HSE06 run on K-Rb-Au compound KRbAu2 (Fm-3m), (110)-oriented surface, 5.8-Å-thick slab finished: theoretical bandgap = 1.33 eV
PET-OMAD-S (machine-learned potential) run on distorted 1T-NbTe2, (010)-oriented surface, 5.4-Å-thick slab finished: surface energy σ = 0.68 J/m²
PBE run on Ge5SiAsP5, As_P[0] defect (site 3 of 5) in a sheet, 36-atom supercell (remark: doubtful) finished: ionization potential (IP) = 5.68 eV
PW91 run on Sc-Pt-Zn compound Sc2PtZn, (110)-oriented film, t ≈ 9 Å, outermost Sc atoms replaced with Ta finished: mean density of states in a window of roughly ±0.2 eV centred on E_F = 0.819 states/eV per atom
optB88-vdW run on Hf3ZrN4Cl4 (Cm) finished: average electron effective mass = 0.92 mₑ
r²SCAN run on MgCdS2 (magnesium cadmium sulfide), (11-20)-oriented film, ~8 Å thick ({110} of the parent cubic lattice), outermost S replaced by Se finished: ionization potential (IP) = 6.26 eV
PBE run on PdAs2 (Pa-3), P substituting for As, 1 in 16 finished: mean density of states in a window of roughly ±0.4 eV centred on E_F = 0.271 states/eV per atom
RPBE run on Co2C (Pnnm), (001) surface, 7.1 Å film finished: mean density of states in a window of roughly ±0.2 eV centred on E_F = 1.408 states/eV per atom
PBE+D3 run on B8 MgTe, O_i[0] defect, in the magnesium-rich limit, using a cell of 48 atoms (remark: doubtful: it includes the strain energy of another functional's geometry) finished: E_form = -1.77 eV
rSCAN run on AlInPAs (R3m), In_P[0] defect, 28-atom supercell finished: net spin magnetisation per cell = 2 μB, maximum local spin moment = 0.316 μB
MACE-MPA-0 (machine-learned potential) run on La2YLuO6 (lanthanum yttrium lutetium oxide) (P3m1) finished: ΔH_f = -3.60 eV/atom
LDA run on Fe-Co-Pt-Ni compound Fe3CoPtNi (P3m1), (11-20)-oriented surface, 7.9-Å-thick slab finished: mean density of states in a window of roughly ±0.2 eV centred on E_F = 1.038 states/eV per atom, spin polarization near the Fermi level = -43.41 %, maximum local spin moment = 2.701 μB
rSCAN run on Si2GeO6 (C2) finished: average electron effective mass = 0.52 mₑ
PBE+D3(BJ) run on Sn2SSe3 (C2/m), ultrathin sheet, 1 layer thick (remark: doubtful) finished: average electron effective mass = 0.33 mₑ
r²SCAN run on β1-AlCu3 (Fm-3m) finished: average volume per atom = 12.1 A^3/atom
LDA run on MgHg2ZnTe4 (magnesium mercury zinc telluride) (I-4) finished: average volume per atom = 31.5 A^3/atom
PBE run on β-Ga2O3, (100)-oriented surface, 12.1-Å-thick slab finished: ionization potential (IP) = 7.03 eV
PBEsol run on GaSbP6 (R3m), (11-20) surface, 10.9 Å film finished: surface energy σ = 0.45 J/m²
PBEsol run on ScInN2 (scandium indium nitride), (010)-oriented film, t ≈ 9 Å, outermost Sc atoms replaced with Ga finished: ionization potential (IP) = 4.70 eV
PBE+D3(BJ) run on MoVS4 (molybdenum vanadium sulfide) (P-3m1), v_V[0] defect, supercell size: 48 atoms, reference: pure elements finished: E_form = 5.34 eV
WC run on InGaN2 (P3m1), (11-20) surface, 6.7 Å film finished: electron affinity (EA) = 4.45 eV
PET-MAD-S 1.6+D3(BJ) (machine-learned potential) run on rutile (TiO2) finished: average volume per atom = 10.3 A^3/atom; vs experiment: volume 10.41 Å³/atom (diffraction)
PBE run on 6H-SiC (P63mc), neutral Si interstitial, 48-atom cell finished: theoretical highest occupied to lowest unoccupied eigenvalue gap = 0.000 eV
r2SCAN+rVV10 run on Nb2W2Se5Te3 (P3m1), I substituting for Te (site 1 of 3), 1 in 9 (remark: doubtful: the average over energy may be far from the value at the Fermi level itself, and can even change the other way) finished: mean density of states in a window of roughly ±0.4 eV centred on E_F = 0.454 states/eV per atom